Simulation summary

FeCr₂O₄ (iron(II) chromite) [Fd3̄m], biaxial ε∥ = -2%, (001) plane by MACE-MPA-0 (machine-learned potential) → energy relative to the unstrained cell 5.209 meV/atom, mean in-plane stress, positive in tension -3.760 GPa
WS₂ (tungsten disulphide), 2D form, under an in-plane biaxial strain of -1.5% by GFN1-xTB (tight binding) (remark: without LO-TO splitting) → top optical phonon 459 cm⁻¹
CrN [I4/mmm] by TPSS → largest spin moment on one atom 2.180 μB [measured: CrN (phase not stated): ordered moment = 2.36 μB (for Cr, 4.2 K, low-temperature distorted phase, neutron diffraction)]
Mo₃Nb₂VS₁₂, 2D form, under an in-plane biaxial strain of -1.5% by MACE-MPA-0 (machine-learned potential) → energy relative to the unstrained cell 7.365 meV/atom, mean in-plane stress, positive in tension -2.692 N/m
Ti₇NbC₄ [R3m], biaxial ε∥ = -2.4%, (101̄0) plane by WC → density of states within about 0.4 eV of the Fermi level 0.570 states/eV per atom
ScInN₂ [Cmmm] by PET-OMat-S (machine-learned potential) → shear modulus (Hill average) 108.6 GPa, Young's modulus (Hill average) 270.8 GPa, highest zone-centre vibration of the computed cell 531.0 cm⁻¹, energy relative to the Amm2 order 2.167 meV/atom
HfSiO4 [P-3m1] by PBE → volume 22.7 Å³ per atom [measured: HfSiO4 (I41/amd): volume = 10.73 Å³/atom (diffraction)]
Li2TaNbO6 [C2/m], -1.2% uniaxial strain along [100] by PBEsol → volume 11.8 Å³ per atom
YAlN₂ [P3m1] by PBE → density 4.157 g/cm³, mean distance to the nearest neighbour 2.021 Å, lattice constant a 3.461 Å, lattice constant c 16.62 Å, mean distance from the Y site to its 4 nearest neighbours 2.212 Å
AlB₇N₈ [Pmm2], at 3 GPa by PBE+D3(BJ) → theoretical smallest direct gap 2.464 eV
Nb₃AsP₂ [Cm], Cm ordered phase, 50% dissimilar pairs by PBE → energy of formation -0.90 eV per atom
Sn₂SSe [R3̄m], biaxial ε∥ = -3%, (101̄0) plane by PET-OMAD-S (machine-learned potential) (remark: without LO-TO splitting) → top optical phonon 182 cm⁻¹